First-principles data

formula; symmetry; case; theory; remark; result; experimental value
Ta8Ir; I4/mmm, No. 139; -; r²SCAN; -; E_form -0.2 eV per atom; -
NiSn; P63/mmc, No. 194; +1.5% uniaxial strain along [0001], other dimensions held; GGA-PBEsol; -; theoretical bandgap 0.0 eV; -
NbCuAg; P63/mmc, No. 194; -; vdW-DF; -; theoretical bandgap 0.0 eV; -
ScRuGa; Imma, No. 74; -; DFT-LDA; doubtful: it includes the strain energy of another functional's geometry; E_form -0.6 eV per atom; -
Li2TlPO4; I-42m, No. 121; -; SevenNet-l3i5+D3(BJ) (machine-learned potential); -; "GH 9.99 GPa; isotropic Young's modulus in the Voigt–Reuss–Hill (VRH) scheme 28.43 GPa; elastic constant C11 92.42 GPa; elastic constant C12 68.74 GPa; elastic constant C13 36.71 GPa; elastic constant C33 89.52 GPa"; -
PbBrI; R-3m, No. 166; at 2 GPa; DFT-LDA; -; frequency of the lowest Γ-point optical mode (negative values denote imaginary frequencies) 26.17 cm^-1; -
BaFCl; P-6m2, No. 187; -; r²SCAN; -; "calculated density 4.299 g/cc; average nearest-neighbour interatomic distance 2.808 angstrom; cell length a 4.374 angstrom; c-axis lattice parameter 4.471 angstrom; average of the 12 shortest interatomic distances from the Cl site 3.373 angstrom"; BaFCl (phase not stated): density = 4.51 g/cm³ (291 K, tetragonal)
FeGa2Al6; P-62m, No. 189; -; GGA-PBEsol; -; E_form -0.1 eV per atom; -
InGa3AlN5; R3m, No. 160; +1.6% biaxial strain in the (0001) plane; HSE; without LO-TO splitting; maximum zone-center phonon frequency (no LO-TO splitting) 784 cm^-1; -
RbKNaAs; P63mc, No. 186; -; rSCAN; -; me* 0.13 m_0; -
Ga5AlAs4N2; P3m1, No. 156; -; PET-OMAD-S (machine-learned potential); without LO-TO splitting; maximum zone-center phonon frequency (no LO-TO splitting) 674 cm^-1; -
Lu3InS; Pm-3m, No. 221; -; HSE; -; density of electronic states g(E) within roughly 0.2 eV on either side of the Fermi level 0.380 states/eV per atom; -
AgBC4P2N2; Cmm2, No. 35; -; PET-OMAD-S (machine-learned potential); -; ω_max(Γ) of the simulation cell 2253 cm^-1; -
Fe5Pb; P-3m1, No. 164; -; GGA-PBEsol; without LO-TO splitting; maximum zone-center phonon frequency (no LO-TO splitting) 266 cm^-1; -
RbLaSSe; R3m, No. 160; -; r2SCANh; -; theoretical lowest direct bandgap 3.593 eV; -
Ba3Y4O9; R3; -; AM05; -; theoretical lowest direct bandgap 3.553 eV; band gap = 5.59 eV (powder, diffuse reflectance)
zinc-blende MgTe; -; +2.4% uniaxial strain along [001], other dimensions held; PET-OMat-S (machine-learned potential); -; "E_strained − E_unstrained 2.350 meV/atom; uniaxial stress σ (positive in tension) 0.964 GPa"; -
Ba4Sn3GeO12; P1, No. 1; -; r²SCAN; doubtful: the cell and its end members may not have kept one structure; ΔE_mix vs. P212121 BaGeO3 and P212121 BaSnO3 12.70 meV/atom; -
W2NiSi; P4/mmm, No. 123; -; HSE; -; V/N 14 A^3/atom; -
Mg5Y3; I4/mmm, No. 139; on the lattice of Mg5Sc3; HISS; -; density of electronic states g(E) within roughly 0.2 eV on either side of the Fermi level 0.515 states/eV per atom; -
BaSrCa2O2S2; P3m1, No. 156; on the lattice of BaSrCd2O2S2; HSE06+BSE; -; "binding energy Eb of the lowest-energy direct exciton 0.796 eV; first bright exciton energy EX 4.106 eV; refractive index n at 589 nm with electron-hole interaction 2.147"; -
Sc3SiTe2; Immm, No. 71; -; rev-vdW-DF2; without LO-TO splitting; maximum zone-center phonon frequency (no LO-TO splitting) 336 cm^-1; -
GaAlPAs; R3m, No. 160; -1% uniaxial strain along [0001]; PBEsol on HSE06 bands+SOC; -; "electron mobility averaged over all directions at room temperature 719.5 cm²/(V s); electron mobility μe in the loading direction at room temperature 521.8 cm²/(V s); average electron mobility perpendicular to the stress at room temperature 818.4 cm²/(V s); hole mobility at room temperature averaged over x, y and z 222.6 cm²/(V s); longitudinal hole mobility μh (along the stress, T = 300 K) 335.8 cm²/(V s); 300 K mobility of holes averaged over directions perpendicular to the stress 166.0 cm²/(V s)"; -
HfZr4VN6; P3m1, No. 156; -; N12; "not the ground state; doubtful"; density of electronic states g(E) within roughly 0.4 eV on either side of the Fermi level 0.465 states/eV per atom; -